DFT results

[r²SCAN+rVV10] Ag2Y (No. 139): ΔHf = -0.31 eV per atom [experiment: formation enthalpy = -79.8 kJ/mol, or -0.2757 eV/atom (high-temperature direct synthesis calorimetry)]
[r²SCAN+rVV10] cubic Na3S4Sb: ΔHf = -0.94 eV per atom
[DFT (r2SCAN)] AsNaPd (No. 63): ΔHf = -0.55 eV per atom
[r²SCAN+rVV10] BiBr6Rb3 (No. 84): ΔHf = -1.57 eV per atom
[DFT (r2SCAN)] CeO3Ra (No. 221): ΔHf = -3.36 eV per atom
[DFT (r2SCAN)] AlLiSi2Th2 (No. 187): ΔHf = -0.59 eV per atom
[r²SCAN+rVV10] AuH2Hg2K (No. 71): ΔHf = -0.14 eV per atom
[r²SCAN+rVV10] Pt2SbSnZn2 (No. 115): ΔHf = -0.46 eV per atom